First-principles data

[hybrid DFT (HSE06)] Pb4 S1 Se1 Te2 [R-3m, No. 166]: theoretical E_g^dir = 0.97 eV
[r2SCAN+U] C2 Mn1 O6 Sr1 [R32, No. 155]: theoretical E_g^dir = 4.41 eV
[hybrid DFT (HSE06)] Ca1 La2 Te4 [I-42d, No. 122]: theoretical E_g^dir = 1.85 eV
[hybrid DFT (HSE06)] Zn3TeS2 [Cc]: theoretical E_g^dir = 2.58 eV
[hybrid DFT (HSE06)] Li3 Lu4 Na3 O9 [P2/m, No. 10]: theoretical E_g^dir = 4.22 eV, calculated density = 6.65 g/cm^3, signed distance to the hull of all other phases (positive above) = 24 meV per atom
[r2SCAN+U] SrThV2O8 [P21/c]: theoretical E_g^dir = 3.46 eV
[hybrid DFT (HSE06)] Ge1 Ru1 S4 Sn2 [P1, No. 1]: theoretical E_g^dir = 2.14 eV
[DFT (r2SCAN)] Ca1 Li1 N1 [Pnma, No. 62], non-spin-polarized: theoretical E_g^dir = 2.09 eV
[hybrid DFT (HSE06)] AgScSe2 [P-3m1]: theoretical E_g^dir = 2.26 eV, calculated density = 5.88 g/cm^3, signed distance to the hull of all other phases (positive above) = 7 meV per atom [observed: AgScSe2 (orthorhombic, AgErSe2 type, P212121): density = 5.33 g/cm³ (X-ray density)]
[hybrid DFT (HSE06)] MoO3 (molybdenum trioxide) [Pc, No. 7]: theoretical E_g^dir = 3.39 eV [observed: MoO3 (orthorhombic alpha-MoO3, Pnma): smallest direct gap = 3.2 eV (nanostructure, diffuse reflectance spectroscopy)]
[r2SCANh] Cs2 Ga1 Lu1 O4 [Cmc21, No. 36]: theoretical E_g^dir = 4.47 eV, calculated density = 5.51 g/cm^3
[r2SCANh] Bi1 Pb1 Te4 [R-3m, No. 166]: theoretical E_g^dir = 0.82 eV, calculated density = 7.17 g/cm^3, signed distance to the hull of all other phases (positive above) = 44 meV per atom
[DFT (r2SCAN)] Mg3Sb2 (magnesium antimonide) [P2/m, No. 10]: theoretical E_g^dir = 1.02 eV
[hybrid DFT (HSE06)] Bi1 In1 Na2 Se4 [P2/c, No. 13]: theoretical E_g^dir = 1.63 eV
[hybrid DFT (HSE06)] Cu1 In1 S4 Sn2 [P21, No. 4]: theoretical E_g^dir = 1.68 eV
[DFT (r2SCAN)] Ba1 Ge2 P2 [P42mc, No. 105]: theoretical E_g^dir = 0.96 eV